Calculated properties

crystal & symmetry & system & functional & result & experiment \\
\hline
MnBO3 & C2/c & - & HSE06 & largest atomic moment 3.32 μB; magnetisation 0.00 T; lead of parallel spins over the best other order -11 meV per magnetic atom & - \\
monoclinic GaF₃ (001) surface & C2/m & - & r2SCAN & surface energy 0.03 J/m2 & - \\
monoclinic Cr₂O(PO₄) & C2/c & - & r2SCAN+U+rVV10 & largest atomic moment 3.03 μB; magnetisation 0.00 T; lead of parallel spins over the best other order -100 meV per magnetic atom & - \\
tetragonal ZnSb₂O₆ & P4₂/mnm & - & HSE06 & calculated least direct gap 2.77 eV; calculated band gap with spin-orbit coupling 2.77 eV & band gap 3.31 eV (single crystal, 295 K, UV-vis absorption edge), band gap 3.38 eV (tri-rutile, single crystal, optical absorption) \\
Ga4TiO8 & C2/m & interstitial Li & r2SCAN, against HSE06's band edges & defect's donor level, below the conduction-band bottom 0.71 eV; defect's deepest level, from the nearer band edge 0.71 eV & - \\
rhombohedral ordered Hf₀.₅Ti₀.₅C & R-3m & - & RPA on RPBE's orbitals, for r2SCAN+rVV10's lowest face & surface energy by the RPA 2.03 J/m² & - \\
monoclinic Zr₅TiN₆ & C2/m & Pb in dilute solid solution & r2SCAN & heat of solution of Pb 4.15 eV; heat of solution of Pb at saturation 4.15 eV; change of volume by one atom of Pb 14.7 Å³ & - \\
monoclinic SrRhSi₂ & P2₁/m & - & r2SCAN & volume 19.3 Å³/atom & - \\
monoclinic IrTe₂ & C2/m & - & r2SCAN+rVV10 & density 10.37 g/cm³; energy above competing phases -59 meV/atom; cohesive energy 4.54 eV/atom; states at Fermi level 0.17 per eV per atom & IrTe2 (P-3m1): density 10.3 g/cm³ (X-ray density) \\
triclinic Zn₈Ge₄Si₄BiP₁₅ (1-31) surface & P1 & - & r2SCAN & surface energy 0.87 J/m2 & - \\
Pb2Mg(BO3)2 & C2/c & neutral O vacancy, O-rich & r2SCAN & defect formation energy 5.54 eV & - \\
Sc2Ge3O9 & P63/mcm & - & r2SCAN & bulk modulus 129 GPa & - \\
monoclinic Bi₃ScSe₆ & P2₁/m & - & r2SCAN+rVV10 & energy of formation -0.74 eV/atom & - \\
Sc3FeSi3 & C2/m & - & r2SCAN & bulk modulus 109 GPa & - \\
monoclinic AgMnF₄ & P2₁/c & - & r2SCAN & volume 13.0 Å³/atom & - \\
orthorhombic Li₂CdGeSe₄ & Pmn2₁ & - & HSE06 & calculated least direct gap 2.53 eV & Li2CdGeSe4 (Pna21): band gap 2.5 eV (powder, diffuse reflectance) \\
tetragonal LaCuOS & P4/nmm & - & r2SCAN+U ΔSCF, scaled to measurement & estimated energy of Ce³⁺'s lowest 4f-5d absorption 2.80 eV & - \\
monoclinic KTlZrS₃ & P2₁/m & - & r2SCAN+rVV10 & energy of formation -1.46 eV/atom & - \\
trigonal Ti₅TaC₃ & P-3m1 & - & r2SCAN & energy of formation -0.72 eV/atom & - \\
CdSb2O6 & P42/mnm & - & HSE06 & energy of formation -1.32 eV/atom & - \\
tetragonal GdFeSi & P4/nmm & - & r2SCAN & energy of formation -0.46 eV/atom & - \\
tetragonal BaO2 & I4/mmm & - & PBEsol ΔSCF, scaled to measurement & estimated energy of Ce³⁺'s lowest 4f-5d absorption 3.35 eV & - \\
tetragonal CaCdSi₂P₄ & I-4 & - & HSE06 & calculated band gap 1.58 eV & - \\
orthorhombic ordered Mg₀.₇₅Zn₀.₂₅Te (010) surface & Pmn2₁ & - & r2SCAN+rVV10 & surface energy 0.39 J/m2 & - \\